{"compound": "In4Te2SeS", "space_group": "P3m1", "system": "biaxially strained by -3% in the (0001) plane", "method": "PBE0", "theoretical E_g [eV]": 1.64}
{"compound": "BaAg2Se2", "space_group": "P-3m1", "method": "PBE", "theoretical E_g [eV]": 0.46}
{"compound": "K2NiF4-type barium orthoplumbate", "experiment": "band gap = 1.7 eV (tetragonal, powder)", "method": "PBE", "theoretical E_g [eV]": 1.21}
{"compound": "Al4P3As", "space_group": "P-4m2", "system": "+2.25% biaxial strain in the (001) plane", "method": "LDA+SOC", "theoretical E_g [eV]": 1.21}